Computed values

When rock-salt BaO (space group Fm-3m) is calculated with PBEsol, the frequency of the highest optical mode at Γ with LO–TO splitting is 394 cm^-1 and the LO phonon frequency at Γ is 394 cm^-1. Experimentally, it has a zone-centre LO phonon of 425 cm⁻¹ (cubic).
We ran BEEF-vdW on CuSiO3·H2O (space group R-3, no. 148) and found that its elastic modulus C33 is 145 GPa, its elastic modulus C44 is 38.1 GPa and its elastic modulus C66 is 36.0 GPa.
We ran PBE0 on antifluorite sodium oxide and found that its mean atomic volume is 13.9 A^3/atom. When it is measured, the volume is 14.25 Å³/atom (diffraction).
When GaV4S8 (space group F-43m) is calculated with BLYP, the K_0 is 58 GPa. In experiments on it, the bulk modulus is 116.3 GPa (single crystal, 295 K, single-crystal synchrotron X-ray diffraction in a diamond anvil cell).
We ran revPBE+D3 on bismuth copper oxyselenide (BiCuOSe) (space group P4/nmm, no. 129) and found that its elastic modulus C33 is 103 GPa, its elastic modulus C44 is 41.6 GPa and its elastic modulus C66 is 49.6 GPa.
We ran PBE0 on LuAu2 (space group I4/mmm, no. 139) and found that its a-axis lattice constant is 3.657 angstrom and its cell parameter along the c axis is 8.989 angstrom. When it is measured, a = 3.623, c = 8.875 Å (MoSi2 type).
When boron subphosphide (B6P) (space group R-3m, no. 166) (geometry optimized with r2SCAN) is calculated with QSGW with the vertex, the calculated direct gap E_g^dir is 3.80 eV.
We ran r2SCAN+rVV10 on Ru3Sn7 (space group Im-3m, no. 229) and found that its mean atomic volume is 20.5 A^3/atom. Experiment gives it a volume of 20.46 Å³/atom (293 K, diffraction).
When Pb2VO2(SeO3)2Cl (space group P21, no. 4) (geometry optimized with r2SCAN) is calculated with DD-r2SCANH with spin-orbit coupling, the calculated direct gap E_g^dir is 3.28 eV.
When Ni2ZrAl (space group Fm-3m) is calculated with HSE06+D3, the local spin moment on Ni is 0.38 μB.
We ran PET-OMATPES (a learned potential that was trained on r2SCAN), at its own relaxed structure and not DFT's on pyrite-type NiS2 (space group Pa-3) and found that its ΔH_f is -0.40 eV per atom. In experiments on NiS2 (Pa-3), the formation enthalpy is -140 kJ/mol (298 K).
When BiCdO2Cl (space group P21/m) is calculated with PBEsol, the ΔH_f is -1.24 eV per atom.
We ran r2SCAN on α-VIr (space group Cmmm) and found that its local spin moment on V is 0.30 μB.
When monoclinic bismuth(III) oxide is calculated with HSE06, the calculated direct gap E_g^dir is 3.69 eV. Experimentally, Bi2O3 (β, tetragonal, P-421c) has a band gap of 2.58 eV.
We ran vdW-DF3-opt2 on GdAgGe (space group P-62m, no. 189) and found that its ΔH_f is -0.68 eV per atom.
We ran RPBE on bixbyite gadolinia and found that its total magnetic moment per atom is 0.00 μ_B/atom.
When 1T-platinum disulfide is calculated with PBE (remark: it relaxed far from the starting structure), the calculated band gap is 1.47 eV. As measured, it has a band gap of 0.95 eV.
When CsCl-type YAg is calculated with rVV10, the ΔH_f is -0.35 eV per atom. In experiments on it, the formation enthalpy is -53.6 kJ/mol.
We ran PBE+D3 on AlTi4N3 (space group P63/mmc, no. 194) and found that its polycrystalline shear modulus G is 164 GPa, its isotropic modulus of elasticity E is 391 GPa, its isotropic Poisson ratio ν is 0.195, its elastic modulus C11 is 433 GPa, its elastic modulus C12 is 108 GPa and its elastic modulus C13 is 112 GPa. When AlTi4N3 (P63/mmc) is measured, the shear modulus is 127 GPa (polycrystal, under 1 vol% TiN), the Young's modulus is 310 GPa and the Poisson's ratio is 0.22 (polycrystal, 295 K, ultrasonic pulse-echo).
When double perovskite Sr2YbNbO6 is calculated with PBEsol, the mean atomic volume is 13.6 A^3/atom. In the lab, it shows a volume of 13.83 Å³/atom (295 K, diffraction).
When Na2Ga2GeS6 (space group Fdd2) is calculated with HSEsol, the ΔH_f is -0.93 eV per atom.
We ran r2SCAN+D4 on rock-salt potassium bromide and found that its v_L is 3.21 km s⁻¹, its shear-wave speed is 1.79 km s⁻¹ and its T_D is 173 K. Experiment gives KBr (Fm-3m) a longitudinal speed of sound of 3.08 km/s (at 298 K), a transverse speed of sound of 1.695 km/s (isotropic speed) and a Debye temperature of 172.8 K (from elastic constants, limit T to 0 K).
We ran B3LYP on sodium bromate (NaBrO3) (space group P213, no. 198) and found that its ΔH_f is -0.52 eV per atom. In the lab, it shows a formation enthalpy of -334.09 kJ/mol (298 K).
We ran r2SCAN with spin-orbit coupling on orthorhombic antimony sulfide (geometry optimized at the r²SCAN+rVV10 level) (remark: by independent particles and with the shift to HSE06's gap) and found that its ε_∞ is 11.4. Measurements on it find an electronic permittivity of 7.2 (in the basal plane, 320 K, infrared reflectance).
We ran PBE+D3 on diopside (CaMgSi2O6) (space group C2/c) and found that its K_0 is 110 GPa. As measured, it has a bulk modulus of 114 GPa (diopside, 298 K, isothermal).
We ran HSE06+D3 on dichromium nitride (Cr2N) (space group P-31m, no. 162) and found that its local spin moment on Cr is 2.50 μB.
We ran HSEsol on pyrope (Mg3Al2Si3O12) and found that its ΔH_f is -3.06 eV per atom. Measurements on Mg3Al2Si3O12 (Ia-3d) find a formation enthalpy of -6285 kJ/mol, or -3.257 eV/atom (pyrope, 298.15 K).
When monoclinic GaTe (space group C2/m) is calculated with HSE06+D3, the a-axis lattice constant is 16.923 angstrom, the cell parameter along the b axis is 4.049 angstrom, the cell parameter along the c axis is 10.240 angstrom and the β angle is 102.78 degrees. Experimentally, it has a = 17.404, b = 4.077, c = 10.456 Å (on the paper's own axes).
We ran PBE0 on neodymium ditelluride (NdTe2) (space group P4/nmm, no. 129) and found that its a-axis lattice constant is 4.481 angstrom and its cell parameter along the c axis is 9.136 angstrom. In experiments on it, a = 4.377, c = 9.06 Å (Cu2Sb type).
When rock-salt potassium hydride is calculated with r2SCAN, the calculated band gap is 3.89 eV.
We ran revPBE on B2 thallium(I) bromide and found that its polycrystalline shear modulus G is 4.69 GPa, its isotropic modulus of elasticity E is 12.7 GPa, its isotropic Poisson ratio ν is 0.353, its elastic modulus C11 is 30.1 GPa, its elastic modulus C12 is 6.6 GPa and its elastic modulus C13 is 6.6 GPa. As measured, it has a shear modulus of 8.8 GPa, a Young's modulus of 24 GPa, a Poisson's ratio of 0.32, a C11 of 37.6 GPa (cubic, single crystal, 298 K) and a C12 of 14.58 GPa (cubic, single crystal, 298 K).
We ran PBEsol on orthorhombic SiSe2 (space group Ibam) and found that its a-axis lattice constant is 6.301 angstrom, its cell parameter along the b axis is 9.301 angstrom and its cell parameter along the c axis is 5.856 angstrom. Experimentally, it has a = 5.76, b = 6.03, c = 9.76 Å (diffraction, on the paper's own axes).